Calculated properties

## brownmillerite In₂O₅Sr₂ (space group Ima2), ε_biax = -1.6% in the (100) plane
HSE results
calculated min. direct gap: 2.236 eV

## Ge₅S₃Te₂ (space group Immm)
HSE results
calculated min. direct gap: 0.159 eV

## C5H3BrN2O2 (space group P1), at 4 GPa
HSE06+D3 results
calculated min. direct gap: 3.197 eV
optical transition energy (median): 8.461 eV

## Cl₄I₂TeTl₂ (space group I4/m)
DFT-LDA results
calculated min. direct gap: 2.165 eV

## Al₅Sb₃Te₃ (space group Pmm2), ε_biax = +0.5% in the (001) plane
DD-RSH-CAM results
calculated min. direct gap: 1.551 eV

## C₃₀H₁₈ (space group C2/c), at 4 gigapascals
r2SCAN+D3(BJ) results
calculated min. direct gap: 0.996 eV

## WS2 (space group P-6m2)
r2SCAN+D3(BJ) results
calculated min. direct gap: 1.911 eV
experimental value: WS2 (P63/mmc): smallest direct gap 2.0 eV (300 K, A exciton transition energy, exciton binding not added)

## C6H6N2O2Te (space group P-1)
HSE06+D3(BJ) results
calculated min. direct gap: 3.144 eV
hole conductivity effective mass (directional harmonic mean): 2.129 mₑ

## bromoform (CHBr₃) (space group P6₃), at 2 gigapascals
HSE06+D3 results
calculated min. direct gap: 5.022 eV

## Bi₄SSeTe₄ (space group P2/m), uniaxially strained by -0.75% along [010]
PBEsol0 results
calculated min. direct gap: 1.393 eV

## AgAs₂CuGa₄Te₄ (space group C222), at 4 gigapascals
r²SCAN results
calculated min. direct gap: 0.493 eV

## RbK2Cu3P2 (space group R-3m), +0.75% uniaxial strain along [11-20]
HSE results
calculated min. direct gap: 2.062 eV
strain energy per atom: 0.111 meV atom⁻¹
tension-positive uniaxial stress: 0.193 GPa

## lead metastannate (space group R-3), at 10 gigapascals
r²SCAN results
calculated min. direct gap: 2.974 eV
experimental value: PbSnO3 (Fd-3m) at ambient pressure: band gap 2.8 eV (powder, UV-vis diffuse reflectance)

## krypton (space group Fm-3m), at 4 gigapascals
HSE06+D3 results
calculated min. direct gap: 9.022 eV
experimental value: Kr (solid, Fm-3m) at ambient pressure: band gap 11.6 eV (single crystal)

## lead dioxide (space group I4₁/amd)
LAK results
calculated min. direct gap: 0.574 eV

## InGa7Te3Se5 (space group P3m1)
evGW0@r2SCAN results
calculated min. direct gap: 1.452 eV